{"compound": "NaS", "space_group": "Immm", "lab value": "NaS (R-3m): volume = 26.23 Å³/atom (diffraction)", "method": "PBEsol", "volume per atom [A^3/atom]": 23.0}
{"compound": "ordered KLiS0.5Se0.5", "space_group": "P4mm", "method": "PBEsol", "ΔHf [eV/atom]": -1.23}
{"compound": "Ba4Cd2BiAsSb2", "space_group": "Pm", "method": "r2SCAN", "mass per unit volume [g/cm^3]": 5.829, "mean NN distance [Å]": 3.093, "lattice constant a [Å]": 8.726, "b-axis length [Å]": 4.943, "cell length c [Å]": 8.979, "conventional-cell β [degrees]": 106.8}
{"compound": "CsRbInBr5", "space_group": "Pmmm", "method": "PBEsol", "electron band mass [m_0]": 0.45}